NaSc(CO3)2 [R-3]
functional: r²SCAN
shear modulus: 34.7 GPa
Young's modulus: 87.7 GPa

Ba4P2Te [I-42d]
functional: the RPA on formation and cohesion (on r2SCAN's orbitals)
formation energy by the RPA: -1.48 eV per atom
cohesive energy by the RPA: 3.78 eV per atom

CuAu-type NaBi
functional: r2SCAN+rVV10
density: 6.95 g/cm³
energy above competing phases: -50 meV/atom
cohesive energy: 2.23 eV/atom
states at Fermi level: 0.32 per eV per atom
measured: density = 6.65 g/cm³ (X-ray)

Au6AlSi [C2]
functional: r²SCAN
formation energy: -0.1 eV/atom

Sc5Co4Pd6Al4Sb [I-4]
functional: r²SCAN
density: 7.12 g/cm³
energy above competing phases: 69 meV/atom
cohesive energy: 4.76 eV/atom
states at Fermi level: 0.39 per eV per atom

Cs3InBi2 [Ibam]
functional: r2SCAN+rVV10
shear modulus: 6 GPa
Young's modulus: 15 GPa

MnS2 (001) surface [P21/m]
functional: r2SCAN+rVV10
ionization potential: 6.0 eV

MoS2 [P42/nmc]
functional: rev-vdW-DF2
volume: 23 Å³/atom
measured: MoS2 (R3m): volume = 17.73 Å³/atom (diffraction)

Ti3CdC2 MAX phase, plane: (0 0 1), along: 1 0 0
functional: r²SCAN
ideal shear strength of the (001) planes along a: 2.7 GPa
shear strain at the peak stress: 6 %

HoCrCoSi2 [P4/nmm]
functional: r²SCAN
bulk modulus: 130 GPa

FeNiIr2 [I-4m2]
functional: r²SCAN
gain of a spin spiral over the lowest collinear order: 0.0 meV per magnetic atom
twist of the spin spiral: 0 ° per nm
angle from collinear of the spiral's nearest spins that turn: 0.00 °
share of a twist's cost that competing couplings take away: 40 %

P3N5 [P21/c], (30-2) surface
functional: PBEsol
surface energy: 0.9 J/m2